Calculated properties

| compound | space group | system | expt. | method | remark | top zone-centre optical mode [cm-1] |
|---|---|---|---|---|---|---|
| ScGaN2 | R-3m | -0.5% biaxial strain in the (0001) plane | - | PBE | without LO-TO splitting | 626 |
| W₂MoS₆ | P3m1 | +3% biaxial strain in the (0001) plane | - | r2SCAN+D3(BJ) | without LO-TO splitting | 459 |
| Cu₂NF | P-4m2 | - | - | SevenNet-0 (machine-learned potential) | without LO-TO splitting | 559 |
| BeZnS₂ | R3m | +3% biaxial strain in the (0001) plane | - | PBEsol | without LO-TO splitting | 569 |
| K3Cl2Br | P-6m2 | on the lattice of Rb3Cl2Br | - | PBE | without LO-TO splitting | 152 |
| wurtzite InSb | P6₃mc | +3% biaxial strain in the (11-20) plane | unstrained InSb (zinc blende, F-43m): highest zone-centre phonon 180 cm⁻¹ (Raman spectroscopy) | LDA | without LO-TO splitting | 175 |
| GaAl₂As₃ | I-4m2 | +2% biaxial strain in the (001) plane, other dimensions held | - | PBE | without LO-TO splitting | 358 |
| Y4Bi3Sb | Pm-3m | +1.5% shear strain between [110] and [001] | - | PBE | without LO-TO splitting | 150 |
| MgZnSe₂ | P3m1 | +1.6% biaxial strain in the (0001) plane | - | PBEsol | without LO-TO splitting | 286 |
| Pb₄TeSe₃ | Pm-3m | -3.6% uniaxial strain along [111] | - | PBE | without LO-TO splitting | 102 |
| Ge₂CdZnO₄ | Pm | - | - | MACE-MPA-0 (machine-learned potential) | without LO-TO splitting | 500 |
| cubic Laves phase LaAl2 | Fd-3m | at 6 GPa | - | PET-OMAD-S (machine-learned potential) | without LO-TO splitting | 362 |
| SrPbCl₄ | R-3m | +1.5% uniaxial strain along [11-20] | - | PBE | without LO-TO splitting | 173 |
| rutile-type IrO₂ | - | +0.75% biaxial strain in the (001) plane | unstrained IrO2 (rutile, P42/mnm): highest zone-centre phonon 752 cm⁻¹ (Raman scattering) | PBEsol | without LO-TO splitting | 743 |
| LiAgH₃ | R3c | - | - | PET-MAD-S 1.6 (machine-learned potential) | without LO-TO splitting | 1405 |
| PbCaNb₂O₆ | P4/mmm | - | - | SevenNet-0 (machine-learned potential) | without LO-TO splitting | 675 |